Calculated properties

PBEsol gives a sheet of HfPtS4 (space group P2/m) (3 layers) an ionization potential (IP) of 6.03 eV. HSE06@PBE predicts that a (110)-oriented NaCl-type NaBr surface (film 4.2 angstroms in thickness) has an ionization potential (IP) of 7.05 eV. Experimentally, SiO2 (amorphous) has an ionisation energy of 9.4 eV. LDA gives a (010)-oriented SiO2 surface (space group Pna2_1, no. 33) (film 10.7 angstroms in thickness) an ionization potential (IP) of 8.41 eV. PBEsol+D3(BJ) predicts that a two-dimensional crystal of Sn2GeSe6 (space group P-31m, no. 162) (2 ML) has an ionization potential (IP) of 5.71 eV. In the lab, the (111) surface of Cu2O (Pn-3m) shows an ionisation energy of 5.78 eV ((111) face, 90 K, 6 eV laser photoemission). PBE gives a (111)-oriented cuprite Cu2O surface (film 7.3 angstroms in thickness) an ionization potential (IP) of 4.83 eV. PBEsol gives a (11-20)-oriented WAlN2 surface (space group P3m1, no. 156) (film 5.9 angstroms in thickness) an ionization potential (IP) of 3.89 eV. HSE06 gives iodine replacing selenium (site 1 of 3) in a sheet of Sb2Se3 (16.7% I-doped) (remark: doubtful) an ionization potential (IP) of 4.61 eV. PBEsol gives a (010)-oriented monoclinic Cu2GeS3 surface (space group Cc, no. 9) (film 11.2 angstroms in thickness) an ionization potential (IP) of 5.07 eV. optB88-vdW predicts that a sheet of Sb2S3 (space group R-3m) (1 layer) has an ionization potential (IP) of 6.36 eV. WC predicts that a (11-20)-oriented α-LiGaO2 surface (film 7.3 angstroms in thickness) has an ionization potential (IP) of 5.83 eV. Experimentally, GaAs (phase not stated) has an ionisation energy of 5.47 eV (photothreshold). PBEsol gives the (11-20) surface of wurtzite GaAs (space group P63mc) (10.0 Å film) an ionization potential (IP) of 5.11 eV. LDA predicts that the (110) surface of CsBrF (space group I4/mmm) (9.1 Å film) has an ionization potential (IP) of 5.86 eV. LDA+U predicts that a (001) surface slab of MgO (roughly 8 Å in thickness, outermost Mg sites occupied by Zn) has an ionization potential (IP) of 5.29 eV. PBE0@PBE gives a neutral S vacancy (site 3 of 6) in a sheet of Bi3SbS6 (30-atom cell) (remark: doubtful) an ionization potential (IP) of 5.82 eV. PBEsol predicts that a (010)-oriented Al2Se3 surface (space group Cc, no. 9) (film 13.4 angstroms in thickness) has an ionization potential (IP) of 6.04 eV. PBE gives a two-dimensional crystal of ordered Sn0.5Ge0.5Se (space group Pmc2_1, no. 26) (2 ML) (remark: doubtful) an ionization potential (IP) of 4.73 eV. PBE gives the (110) surface of Na4H3F (space group P4/mmm) (9.5 Å film) an ionization potential (IP) of 4.34 eV. Experiment gives CdSe (P63mc) an ionisation energy of 6.65 eV. HSE06@PBE gives the (10-10) surface of wurtzite CdSe (space group P63mc) (3.7 Å film) an ionization potential (IP) of 6.11 eV. HSE06 gives a (110)-oriented ordered Cd0.5Zn0.5Te surface (space group I-42d, no. 122) (film 11.1 angstroms in thickness) an ionization potential (IP) of 5.68 eV. PBE+D3 predicts that a (100)-oriented InGaAlN3 surface (space group P2_1, no. 4) (film 14.7 angstroms in thickness) has an ionization potential (IP) of 5.50 eV. HSEsol predicts that a (11-20)-oriented B2NP surface (space group R3m, no. 160) (film 8.7 angstroms in thickness) has an ionization potential (IP) of 5.33 eV. PBEsol gives a (11-20)-oriented InBP2 surface (space group P3m1, no. 156) (film 3.6 angstroms in thickness) an ionization potential (IP) of 5.30 eV. PBE predicts that the (11-20) surface of GaAlNP (space group P3m1) (7.0 Å film) has an ionization potential (IP) of 5.25 eV. PBEsol gives silicon replacing boron in a sheet of BN (25% Si-doped) (remark: doubtful) an ionization potential (IP) of 4.53 eV. PBE gives a (100)-oriented TiBrCl surface (space group P4/nmm, no. 129) (film 11.5 angstroms in thickness) an ionization potential (IP) of 4.42 eV. Experimentally, InSb (F-43m) has an ionisation energy of 4.77 eV. PBEsol gives the (11-20) surface of wurtzite InSb (space group P63mc) (4.6 Å film) an ionization potential (IP) of 5.03 eV. When In2O3 (Ia-3) is measured, the ionisation energy is 8.15 eV. PBE+D3(BJ) predicts that the (0001) surface of corundum-type In2O3 (space group R-3c) (7.4 Å film) has an ionization potential (IP) of 6.66 eV. PBEsol predicts that a (001)-oriented ordered Hf0.5Ti0.5O2 surface (space group P2_1, no. 4) (film 10.2 angstroms in thickness) has an ionization potential (IP) of 4.18 eV. HSEsol predicts that a two-dimensional crystal of WSSe (space group P-3m1, no. 164) (2 ML) has an ionization potential (IP) of 6.09 eV. HSE06@PBE gives a (110)-oriented 3C-SiC surface (d_slab = 6.2 Å, hydrogen termination) an ionization potential (IP) of 5.76 eV. PBE predicts that a (11-20)-oriented ordered AlP0.5As0.5 surface (space group P3m1, no. 156) (film 9.8 angstroms in thickness) has an ionization potential (IP) of 5.71 eV. HSEsol gives a (001)-oriented monoclinic ZrO2 surface (film 5.3 angstroms in thickness) (remark: doubtful: the cells may differ in a second way, such as a distortion that only some of them made, so their differences needn't come from the stated change) an ionization potential (IP) of 8.15 eV.